Computed values

crystal & symmetry & case & method & remark & result & measured \\
\hline
ordered CoGe$_{0.25}$Si$_{0.75}$ & R3, no. 146 & Ga substitutional on Ge, on 1 of 4 sublattice sites & DFT (PBE) & - & computed energy of the lowest unoccupied state relative to the highest occupied state 0.000 eV & - \\
delafossite CuInO$_2$ & - & (10$\bar{1}$0) facet, film thickness 5.7 Å & DFT (PBEsol) & - & mean nearest-neighbour (NN) spacing 1.870 Å; extent of the slab's atomic coordinates along the surface normal 5.187 Å; shortest interatomic distance d$_{min}$ 1.736 Å & - \\
TiSnS3Se & P3m1 & neutral Ti-on-Sn antisite (next to 6 S), 36-atom cell, from the pure elements & rVV10 & - & defect formation energy -2.38 eV & - \\
TiO$_2$-II & - & (100) facet, film thickness 6.9 Å & PET-MAD-S 1.6+D3(BJ) (machine-learned potential) & - & specific surface energy 1.71 J/m² & TiO2 (rutile, P42/mnm): mean surface energy = 2.2 J/m² (calorimetry) \\
HfZr2TiN4 & P2/m & S substituting for N (next to 2 Hf, 1 Ti and 3 Zr), 1 in 16 & optB88-vdW & - & N(E) within ~0.4 eV of E$_F$ 0.362 states/eV per atom & - \\
Mn$_3$Pd$_2$Au & Cmmm, no. 65 & (010) facet, film thickness 12.0 Å & DFT (PBE) & - & N(E) within ~0.2 eV of E$_F$ 0.602 states/eV per atom; spin polarisation in the vicinity of the Fermi level -68.58 %; largest local magnetic moment (spin contribution) 4.274 Bohr magnetons & - \\
Ba2SrTi3O9 & Pmm2 & neutral O vacancy (site 1 of 6), 30-atom cell & DFT (PBE) & doubtful: the moment doesn't fit the electron count, so bands are partly filled on this k-mesh & net μ$_{spin}$ per cell 1.528 Bohr magnetons; largest local magnetic moment (spin contribution) 0.185 Bohr magnetons & - \\
Ge3SSeTe(11-20) surface & P3m1 & 4.0 Å thick film & DFT-LDA & - & valence band maximum below the vacuum level 5.06 eV & - \\
ZrP2S6 & P42/m & - & PET-OMAD-S (machine-learned potential) & - & volume per atom 23.6 A^3/atom & - \\
cubic Ag$_2$O & Pn$\bar{3}$m, no. 224 & F substitutional on O, on 1 of 8 sublattice sites & DFT (PBE) & - & a 4.863 Å; avg. dopant–NN distance (4 neighbors) 2.259 Å; per-atom volume change ΔV/V$_0$ 3.280 % & - \\
wurtzite Si$_{0.5}$Ge$_{0.5}$ & - & (10$\bar{1}$0) facet, 10.2 Å slab, dangling bonds saturated with H & DFT (PBEsol) & - & E$_{vac}$ − E$_{CBM}$ 3.64 eV & - \\
Ba2OI2 & Ibam & - & DFT (PBE) & - & density 4.780 g/cc; mean nearest-neighbour (NN) spacing 2.986 Å; a 7.805 Å; lattice parameter b 14.03 Å; unit-cell edge length c 6.910 Å; average distance between Ba and its 2 nearest neighbours 2.555 Å & a = 7.492, b = 13.909, c = 6.747 Å (re-indexed published powder X-ray pattern, on the paper's own axes) \\